formula; symmetry; experiment; method; result
Cu₂GaAlO₄; P-3m1, no. 164; -; PBE; "second-order elastic constant C33 485.6 GPa; second-order elastic constant C44 33.80 GPa; Poisson's ratio (Hill) 0.313; longitudinal wave velocity of the polycrystalline aggregate 6.727 km/s; transverse wave speed cT in a polycrystalline solid 3.509 km/s; θD from the mean sound velocity 528.2 K"
B2 FeCo; Pm-3m, no. 221; volume = 11.66 Å³/atom (diffraction); SevenNet-0 (machine-learned potential); V/N 12 Å^3/atom